First-principles data

## monazite-type BiPO4 in P21/c
PBE+D4 results
volume: 13 Å³/atom
experimental value: BiPO4 (P21/m): volume = 13.44 Å³/atom (diffraction)

## orthorhombic ordered ZrSi0.5Ge0.5 in Pmmm, #47
PET-OMAD-S (machine-learned potential) results
volume: 18 Å³/atom

## trigonal Al3B3N4As2 in P3m1, #156, at 1.5 GPa
PET-OMAD-S+D3(BJ) (machine-learned potential) results
volume: 11 Å³/atom

## orthorhombic CaPb5SnGeO2 in Amm2, #38
DFT (r2SCAN) results
volume: 25 Å³/atom

## Co2Ag2Al3 in Cm, -1% uniaxial strain along [001]
DFT-PBE results
volume: 15 Å³/atom

## rhombohedral ordered GaP0.4As0.4Sb0.2 in R3m, #160, +1.5% biaxial strain in the (0001) plane
PET-OMAD-S (machine-learned potential) results
volume: 23 Å³/atom

## rhombohedral ordered Pb3P0.5As1.5 in R-3m, #166
PET-MAD-S 1.6 (machine-learned potential) results
volume: 33 Å³/atom

## tetragonal lithium zinc thiophosphate in I-4, #82
DFT (r2SCAN) results
volume: 21 Å³/atom
experimental value: volume = 20.96 Å³/atom (diffraction)

## monoclinic CoNiGeSi in P21, #4, -1.5% biaxial strain in the (010) plane
DFT-PBE results
volume: 12 Å³/atom

## cubic gold in Fm-3m, #225
RPBE results
volume: 18 Å³/atom
experimental value: volume = 16.96 Å³/atom (diffraction)

## HfTiO4 in R-3m
SevenNet-l3i5 (machine-learned potential) results
volume: 10 Å³/atom

## monoclinic AlB4N3As2 in Cm, #8
r2SCAN+D3(BJ) results
volume: 13 Å³/atom

## face-centered cubic zirconium
MS2 results
volume: 23 Å³/atom
experimental value: Zr (Im-3m): volume = 23.72 Å³/atom (diffraction)

## HfWS5 in Pmn21, at 2.5 GPa
DFT (LDA) results
volume: 24 Å³/atom

## NaCl-type rubidium chloride
DFT-PBE results
volume: 38 Å³/atom
experimental value: volume = 35.60 Å³/atom (diffraction)

## orthorhombic Sc2InN3 in Immm, #71
PET-OMAD-S (machine-learned potential) results
volume: 12 Å³/atom